CdPbSTe (R3m) was studied in optB86b-vdW (remark: doubtful: it includes the strain energy of another functional's geometry), where its formation energy equals -0.48 eV/atom.

Within r2SCAN meta-GGA, Al3NiPd2Zr3 (P-62m) (uniaxial strain ∥ [11-20]: -0.5%) is found to have a lattice constant a of 7.069 Å, a lattice constant c of 3.553 Å, a density of 6.777 g/cm³, a mean distance to the nearest neighbour of 2.634 Å, a shortest distance from Ni to its first shell of neighbours of 2.462 Å and a longest distance from Ni to its first shell of neighbours of 2.465 Å.

Within HLE17, ZnBe2Se3 (Cc) is found to have a computed smallest direct gap of 3.835 eV.

Within vdW-DF-cx, Ag2SrS2 (I41/amd) is found to have a hole mass (harmonic mean over directions) of 0.489 m_e.

ZrMnCoSn (F-43m) was studied in HSE06 hybrid DFT, where its computed smallest direct gap equals 1.483 eV, its shear modulus (Hill average) equals 121.1 GPa, its Young's modulus (Hill average) equals 297.0 GPa, its elastic constant C11 equals 337.4 GPa, its elastic constant C12 equals 102.6 GPa and its elastic constant C44 equals 123.6 GPa.

Within r2SCAN meta-GGA, RuMo2Nb3 (Cmmm) ((001)-plane biaxial strain: -0.75%) is found to have a density of states within about 0.4 eV of the Fermi level of 0.536 states/eV per atom, an energy relative to the unstrained cell of 3.026 meV/atom and a mean in-plane stress, positive in tension of -3.639 GPa.

IrSBr (Pmmn) was studied in DFT-LDA (remark: doubtful: it includes the strain energy of another functional's geometry), where its formation energy equals -0.56 eV/atom.

Within PBEsol+SOC, MnP-type PdSn is found to have a density of states within about 0.2 eV of the Fermi level of 0.237 states/eV per atom.

Within vdW-DF, Pd2ZrO6 (P-31m) is found to have a hole mass (harmonic mean over directions) of 1.553 m_e, a shear modulus (Hill average) of 81.10 GPa, a Young's modulus (Hill average) of 210.8 GPa, an elastic constant C11 of 292.6 GPa and an elastic constant C12 of 131.8 GPa.

Ti2BaO5 (Pnma) was studied in rigid-ion Morse (force field), where its volume equals 13.8 Å³/atom. When Ti2BaO5 (C2) is measured, the volume is 12.70 Å³/atom (293 K, diffraction).

Within SOGGA, NiSi (P21/c) is found to have a density of states within about 0.2 eV of the Fermi level of 0.476 states/eV per atom.

Within SevenNet-l3i5 (machine-learned potential), InSbTe4 (P-1) is found to have a bulk modulus of 27 GPa.